Calculations on tetragonal PbSnO2 [No. 99] (+2% uniaxial strain along [001], other dimensions held) with GLLB-SC yield a calculated VBM–CBM gap of 1.55 eV. Calculations on tetragonal Ba2ZnN2 [No. 139] with HSE06 yield a calculated VBM–CBM gap of 1.16 eV. With LDA, we obtain for hexagonal AgSi3 [No. 194] a calculated VBM–CBM gap of 0.00 eV. Calculations on rhombohedral Sn3PtS8 [No. 166] (+1.6% biaxial strain in the (0001) plane) with HSE06@PBE yield a calculated VBM–CBM gap of 1.80 eV. With PW91, we obtain for orthorhombic Pb3SSe2 [No. 71] (+2.4% biaxial strain in the (001) plane, other dimensions held) a calculated VBM–CBM gap of 0.51 eV. Calculations on BiSbO4 [Cmmm] (-0.8% biaxial strain in the (001) plane) with LDA yield a calculated VBM–CBM gap of 0.55 eV. Calculations on monoclinic WCr3O12 [No. 6] with r2SCAN+rVV10 yield a calculated VBM–CBM gap of 1.32 eV. With HSE06@PBE, we obtain for GaAlAsSb [Pmm2] a calculated VBM–CBM gap of 0.75 eV. Calculations on 2H-PbI2 (-3.6% biaxial strain in the (0001) plane, other dimensions held) with GW (G0W0@PBE) yield a calculated VBM–CBM gap of 2.87 eV. When unstrained PbI2 (P-3m1) is measured, the band gap is 2.55 eV. Calculations on trigonal ScAlN2 [No. 156] with GW (G0W0@LDA) yield a calculated VBM–CBM gap of 4.24 eV. Calculations on trigonal InGa2Sb2As [No. 156] (at 6 GPa) with WC (remark: doubtful: the gap is so narrow that the bands may be crossed or inverted) yield a calculated VBM–CBM gap of 0.13 eV. With revPBE+D3, we obtain for alpha-BiF3 a calculated VBM–CBM gap of 3.78 eV. Calculations on trigonal InGaN2 [No. 156] with r2SCAN yield a calculated VBM–CBM gap of 0.66 eV. When In0.5Ga0.5N (alloy, wurtzite, P63mc) is measured, the band gap is 1.75 eV (film, 295 K, optical absorption). With HSE06, we obtain for trigonal Al4Se3S [No. 156] a calculated VBM–CBM gap of 1.89 eV. Calculations on trigonal YCuTe2 [No. 156] (+1.2% biaxial strain in the (10-10) plane) with LDA yield a calculated VBM–CBM gap of 0.31 eV. Experimentally, unstrained YCuTe2 (low-temperature trigonal, P-3m1) has a band gap of 0.6 eV (ceramic). With PBE, we obtain for tetragonal ZrHfO4 [No. 123] (at 15 GPa) a calculated VBM–CBM gap of 3.50 eV. With HSE06+D3(BJ), we obtain for ScTaO4 [C2/c] a calculated VBM–CBM gap of 5.39 eV. With r2SCAN+D3(BJ), we obtain for tetragonal Tl2SbBi [No. 123] (on the lattice of In2SbBi) a calculated VBM–CBM gap of 0.00 eV. Calculations on D0a TaNi3 with revTPSS yield a calculated VBM–CBM gap of 0.00 eV. With HSE06@PBE, we obtain for rhombohedral K2SeBr3I3 [No. 160] a calculated VBM–CBM gap of 1.69 eV. With PBE, we obtain for rutile TiO2 [No. 136] (+3% shear strain between [001] and [100]) a calculated VBM–CBM gap of 1.85 eV. Experiment gives unstrained TiO2 (rutile, P42/mnm) a band gap of 3.0 eV. With HSE06@PBE, we obtain for orthorhombic ZnSiN2 [Pna21] (+1% uniaxial strain along [100]) a calculated VBM–CBM gap of 4.84 eV. With LDA, we obtain for rhombohedral TiNbCN [No. 160] (+3.38% shear strain between [1-100] and [0001]) a calculated VBM–CBM gap of 0.00 eV. With PBEsol, we obtain for tetragonal Mg4CGe [No. 123] a calculated VBM–CBM gap of 0.00 eV. With PBEsol, we obtain for tetragonal AgScBi2O7 [No. 119] (at 2.5 GPa) a calculated VBM–CBM gap of 0.00 eV. Calculations on orthorhombic YSc4N5 [No. 71] (+3% shear strain between [100] and [010]) with r2SCAN yield a calculated VBM–CBM gap of 0.30 eV. Calculations on zinc-blende BaS with HSE03 yield a calculated VBM–CBM gap of 3.49 eV. When BaS (Fm-3m) is measured, the band gap is 4.0 eV. Calculations on tetragonal Al4AsSb3 [No. 121] (+2.4% biaxial strain in the (001) plane, other dimensions held) with SCAN yield a calculated VBM–CBM gap of 1.13 eV. With optB86b-vdW, we obtain for trigonal W3MoB8 [No. 156] a calculated VBM–CBM gap of 0.00 eV. Calculations on tetragonal Ca2CdZnSe4 [No. 123] with r2SCAN+D4 yield a calculated VBM–CBM gap of 0.00 eV. With HSE06@PBE, we obtain for InGa3O6 [Cm] (at 4.5 GPa) a calculated VBM–CBM gap of 3.53 eV. Experimentally, In0.5Ga1.5O3 (alloy, monoclinic beta-Ga2O3 type (dominant), C2/m) has a band gap of 4.55 eV (film). With HSE06, we obtain for orthorhombic PbZrO3 [No. 38] a calculated VBM–CBM gap of 3.70 eV.